r2SCAN gives tetragonal Ca2Pd4GaSb3 (space group P-4m2) an average volume per atom of 21.4 Å³/atom.
r2SCAN predicts that U2NpHfN4 (space group P2/m) has an average volume per atom of 13.9 Å³/atom.
r²SCAN+U predicts that monoclinic RbCoInF6 (space group C2/c) has an average volume per atom of 17.3 Å³/atom.
r2SCAN predicts that cubic MnAgAuZn (space group F-43m) has an average volume per atom of 15.9 Å³/atom.
r2SCAN predicts that tetragonal InGa7 (space group I4/mmm) has an average volume per atom of 19.0 Å³/atom.
r2SCAN gives RbSmP4O12 (space group C2/c) an average volume per atom of 13.8 Å³/atom. In experiments on it, the volume is 13.73 Å³/atom (diffraction).
r2SCAN gives monoclinic Mo2Cr4Ge3C3 (space group C2/c) an average volume per atom of 12.4 Å³/atom.
r²SCAN+rVV10 predicts that orthorhombic LuSAt (space group Pmmn) has an average volume per atom of 33.5 Å³/atom.